Calculated properties

revPBE predicts that polarite (BiPd) has a density of states within about 0.4 eV of the Fermi level of 0.459 states/eV per atom.
DFT-PBEsol gives monoclinic Co$_{3}$Ni$_{3}$Sn$_{4}$S$_{4}$ (Cm, No. 8) (+1.6% biaxial strain in the (001) plane, other dimensions held) a density of states within about 0.4 eV of the Fermi level of 0.658 states/eV per atom, an energy relative to the unstrained cell of 5.723 meV/atom and a mean in-plane stress, positive in tension of 3.510 GPa.
DFT-PBE gives orthorhombic Co$_{3}$NiSi$_{8}$ (Cmmm, No. 65) (+2% uniaxial strain along [100]) a density of states within about 0.4 eV of the Fermi level of 0.284 states/eV per atom, an energy relative to the unstrained cell of 2.953 meV/atom and a uniaxial stress, positive in tension of 4.054 GPa.
DFT (LDA) predicts that W2Sn2S5Te3 (P3m1) has a density of states within about 0.4 eV of the Fermi level of 0.246 states/eV per atom.
DFT-PBEsol gives trigonal In$_{3}$Ga$_{3}$N$_{4}$As$_{2}$ (P3m1, No. 156) (+2.25% uniaxial strain along [0001], other dimensions held) a density of states within about 0.4 eV of the Fermi level of 0.188 states/eV per atom, an energy relative to the unstrained cell of 4.958 meV/atom and a uniaxial stress, positive in tension of 4.247 GPa.
DFT-PBEsol gives tetragonal Cs$_{2}$AuAsI$_{6}$ (P4/mmm, No. 123) (P4/mmm order with 33% unlike pairs) a density of states within about 0.4 eV of the Fermi level of 0.211 states/eV per atom and an energy relative to the Fm-3m order of 10.70 meV/atom.
DFT-PBE gives orthorhombic Ti$_{3}$Nb$_{2}$VN$_{6}$ (Amm2, No. 38) (-1.5% biaxial strain in the (001) plane) a density of states within about 0.4 eV of the Fermi level of 0.462 states/eV per atom, an energy relative to the unstrained cell of 9.273 meV/atom and a mean in-plane stress, positive in tension of -10.13 GPa.
DFT-PBE gives trigonal HfV$_{2}$TaN$_{4}$ (P3m1, No. 156) (on the lattice of HfTi2TaN4) a density of states within about 0.4 eV of the Fermi level of 0.497 states/eV per atom.
DFT-PBE gives Li2AgGe (R-3m) (at 1.5 GPa) a density of states within about 0.4 eV of the Fermi level of 0.185 states/eV per atom.
DFT-PBE gives cubic MnGa$_{4}$ (Im$\bar{3}$m, No. 229) (+2.4% biaxial strain in the (001) plane, other dimensions held) (remark: doubtful) a density of states within about 0.4 eV of the Fermi level of 0.301 states/eV per atom.
PBE+D3 gives monoclinic Pb$_{3}$Ge$_{8}$C (Pm, No. 6) a density of states within about 0.4 eV of the Fermi level of 0.314 states/eV per atom.
DFT-PBEsol predicts that cubic RbCuF$_{3}$ (Pm$\bar{3}$m, No. 221) (on the lattice of RbMnF3) has a density of states within about 0.4 eV of the Fermi level of 0.368 states/eV per atom.
DFT (LDA) predicts that CdI2-type FeI$_{2}$ (-3% biaxial strain in the (0001) plane) has a density of states within about 0.4 eV of the Fermi level of 1.230 states/eV per atom and a largest spin moment on one atom of 3.214 μB. Experimentally, unstrained FeI2 (P-3m1) has an ordered moment of 3.7 μB (for Fe).
rev-vdW-DF2 gives trigonal HfZr$_{2}$VSe$_{8}$ (P3m1, No. 156) (on the lattice of HfZr2VS8) a density of states within about 0.4 eV of the Fermi level of 0.350 states/eV per atom, a spin polarisation near the Fermi level of 38.13 % and a largest spin moment on one atom of 1.169 μB.
DFT-r2SCAN predicts that Sr3TiMoO7 (I4mm) has a density of states within about 0.4 eV of the Fermi level of 0.224 states/eV per atom.
PBE+U gives rhombohedral LiMg$_{2}$Cd$_{3}$O$_{8}$ (R3m, No. 160) a density of states within about 0.4 eV of the Fermi level of 0.817 states/eV per atom.
DFT-PBEsol predicts that monoclinic ordered W$_{0.6}$Mo$_{0.4}$Si$_{2}$ (C2/m, No. 12) (+1% uniaxial strain along [001], other dimensions held) has a density of states within about 0.4 eV of the Fermi level of 0.127 states/eV per atom, an energy relative to the unstrained cell of 1.820 meV/atom and a uniaxial stress, positive in tension of 4.541 GPa.
LAK predicts that MnTe2 (Pa-3) (+3% biaxial strain in the (110) plane, other dimensions held) has a density of states within about 0.4 eV of the Fermi level of 0.581 states/eV per atom, a spin polarisation near the Fermi level of 2.80 % and a largest spin moment on one atom of 4.070 μB. In experiments on unstrained MnTe2 (cubic, Pa-3), the ordered moment is 5 μB (for Mn, 4.2 K).
PBE+D3(BJ) predicts that SnGeSe4 (C2) (remark: doubtful) has a density of states within about 0.4 eV of the Fermi level of 0.238 states/eV per atom.
DFT-r2SCAN predicts that tetragonal Mo$_{5}$Ge$_{3}$ (I4/mcm, No. 140) (-0.8% biaxial strain in the (001) plane) has a density of states within about 0.4 eV of the Fermi level of 0.614 states/eV per atom, an energy relative to the unstrained cell of 2.729 meV/atom and a mean in-plane stress, positive in tension of -3.767 GPa.
DFT-PBEsol gives TaNb2WO8 (P-1) (-3% uniaxial strain along [010]) a density of states within about 0.4 eV of the Fermi level of 0.407 states/eV per atom, an energy relative to the unstrained cell of 10.29 meV/atom and a uniaxial stress, positive in tension of -10.21 GPa.
r²SCAN+D3(BJ) predicts that Sn2Mo2S3Te5 (Pm) (remark: doubtful) has a density of states within about 0.4 eV of the Fermi level of 0.316 states/eV per atom.
DFT-PBEsol predicts that V3TaNb2C6 (P-6) (+2.4% shear strain between [11-20] and [1-100]) has a density of states within about 0.4 eV of the Fermi level of 0.528 states/eV per atom, an energy relative to the unstrained cell of 1.230 meV/atom and a shear stress of 1.512 GPa.
DFT-PBE gives orthorhombic W$_{2}$GeSiO$_{8}$ (Cmmm, No. 65) a density of states within about 0.4 eV of the Fermi level of 0.121 states/eV per atom.
LAK gives orthorhombic HgLiTe (Pnma, No. 62) a density of states within about 0.4 eV of the Fermi level of 0.270 states/eV per atom.
DFT (LDA) predicts that monoclinic ordered Mg$_{0.5}$Hg$_{0.5}$Te$_{5}$ (C2/m, No. 12) has a density of states within about 0.4 eV of the Fermi level of 0.368 states/eV per atom.
DFT (LDA) gives NbMo3S8 (Pmm2) (+2.4% biaxial strain in the (010) plane) a density of states within about 0.4 eV of the Fermi level of 0.231 states/eV per atom, an energy relative to the unstrained cell of 16.52 meV/atom and a mean in-plane stress, positive in tension of 6.287 GPa.
DFT-PBE gives tetragonal RuCo$_{2}$NiSi$_{8}$ (P4/mmm, No. 123) (at 4 GPa) a density of states within about 0.4 eV of the Fermi level of 0.348 states/eV per atom.
DFT-PBE predicts that Nb7Co6 (R-3m) has a density of states within about 0.4 eV of the Fermi level of 1.118 states/eV per atom.
DFT-PBE predicts that orthorhombic ordered Hf$_{0.25}$Ti$_{0.75}$Si$_{2}$ (Amm2, No. 38) (-3% biaxial strain in the (100) plane) has a density of states within about 0.4 eV of the Fermi level of 0.273 states/eV per atom, an energy relative to the unstrained cell of 22.49 meV/atom and a mean in-plane stress, positive in tension of -8.230 GPa.
revPBE gives trigonal RuIrCo (P3m1, No. 156) (at 12 GPa) a density of states within about 0.4 eV of the Fermi level of 1.162 states/eV per atom and a largest spin moment on one atom of 1.221 μB.
DFT (LDA) gives tetragonal Fe$_{2}$B (I4/mcm, No. 140) (spins ferromagnetic) (remark: doubtful) a density of states within about 0.4 eV of the Fermi level of 1.087 states/eV per atom.